Calculated properties

| crystal | space group | method | remark | volume per atom [A^3/atom] | measured |
|---|---|---|---|---|---|
| VFe2Pd6 | Fmmm, No. 69 | DFT (r2SCAN) | doubtful | 14.3 | - |
| CaPdGe | P21/c, No. 14 | DFT (PBEsol) | - | 20.0 | - |
| Cu2ZrS3 | Cm | PET-MAD-S 1.6 (machine-learned potential) | - | 17.7 | - |
| InAu2Bi | Pmma, No. 51 | PET-OMat-S (machine-learned potential) | - | 25.1 | - |
| Cu4Rh2Al9 | R3 | DFT (PBEsol) | - | 14.8 | - |
| TiNb | P4/nmm, No. 129 | DFT (PBEsol) | - | 17.0 | - |
| Y2Pt2Ga3 | P-1, No. 2 | DFT (PBEsol) | - | 18.5 | - |
| Hf2SSe3 | P2/m, No. 10 | HSE06+D3 | - | 24.9 | - |
| Sc4P3S | Cmmm, No. 65 | DFT (PBEsol) | - | 17.8 | - |
| NiSi | C2/m | r²SCAN+rVV10 | - | 11.9 | NiSi (Pnma): volume = 12.15 Å³/atom (diffraction) |
| Na3TeH | Pm-3m | PBEsol+D3(BJ) | - | 19.5 | - |
| tetragonal LiLuF4 | - | r²SCAN+SOC | - | 11.4 | - |